With G0W0 with spin-orbit coupling, we obtain for Si₃As₄ (No. 121) a calculated VBM–CBM gap of 0.89 eV.

Calculations on Ti3B3N (Cmcm) with HSE06 yield a calculated VBM–CBM gap of 0.00 eV.

With r²SCAN, we obtain for Li₂NiO₃ (No. 12) a calculated VBM–CBM gap of 1.50 eV.

Experimentally, GeAs2 (Pbam) has a band gap of 1.06 eV. With vdW-DF-cx, we obtain for GeAs₂ (No. 55) a calculated VBM–CBM gap of 0.47 eV.

With HSE06, we obtain for Zr₃O₃N₂ (No. 63) a calculated VBM–CBM gap of 4.09 eV.

With HSE06, we obtain for La₃CoO₇ (No. 63) a calculated VBM–CBM gap of 0.36 eV.

Calculations on As₈Te₃S₉ (No. 2) with HSE06+D3 yield a calculated VBM–CBM gap of 1.03 eV.

With HSE06, we obtain for CaZnSe2 (P-4m2) a calculated VBM–CBM gap of 2.56 eV.

Measurements on Cu2ZnSiTe4 (stannite, I-42m) find a band gap of 1.47 eV (300 K, direct). Calculations on kesterite-type Cu₂ZnSiTe₄ with an optimally tuned hybrid with spin-orbit coupling yield a calculated VBM–CBM gap of 1.22 eV.

Calculations on Mg₃HgTe₄ (No. 215) with r²SCAN+rVV10 yield a calculated VBM–CBM gap of 1.55 eV.

With DD-RSH-CAM with spin-orbit coupling, we obtain for CsY₂CuS₄ (No. 63) a calculated VBM–CBM gap of 2.61 eV.

Calculations on Ag₇BiCr₈Zr₈S₃₂ (No. 42) with HSE06 yield a calculated VBM–CBM gap of 0.00 eV.

Calculations on VRhP (No. 62) with HSE06 yield a calculated VBM–CBM gap of 0.35 eV.

With HSE06, we obtain for Ba₁₅MgHf₄Ti₁₂O₄₈ (No. 8) a calculated VBM–CBM gap of 4.14 eV.

Calculations on orthorhombic KAlO₂ with HSE06 yield a calculated VBM–CBM gap of 5.79 eV.

Calculations on YNbO2(TeO3)2 (Cmce) with HSE06 yield a calculated VBM–CBM gap of 4.01 eV.

Calculations on CuMg₂₄Ni₇O₃₂ (No. 123) with r²SCAN+U yield a calculated VBM–CBM gap of 0.33 eV.

With r²SCAN+rVV10, we obtain for CsTe4Se2 (P1) a calculated VBM–CBM gap of 0.86 eV.

With HSE06, we obtain for Na₈Tl₇Ni₈FeF₄₈ (No. 149) a calculated VBM–CBM gap of 4.05 eV.

Calculations on Ba₂PI (No. 166) with HSEsol yield a calculated VBM–CBM gap of 1.83 eV.

With PBEsol, we obtain for TiS (P63/mmc) a calculated VBM–CBM gap of 0.00 eV.

In experiments on Tl2Te3 (C2/c), the band gap is 0.7 eV (single crystal, conductivity and Hall effect). Calculations on Tl₂Te₃ (No. 9) with r²SCAN+rVV10 yield a calculated VBM–CBM gap of 0.51 eV.

With HSE06, we obtain for CrSi₃₁O₆₄ (No. 5) a calculated VBM–CBM gap of 4.19 eV.

Calculations on BiMg₂O₂(AsO₄) (No. 63) with DD-RSH-CAM with spin-orbit coupling yield a calculated VBM–CBM gap of 5.91 eV.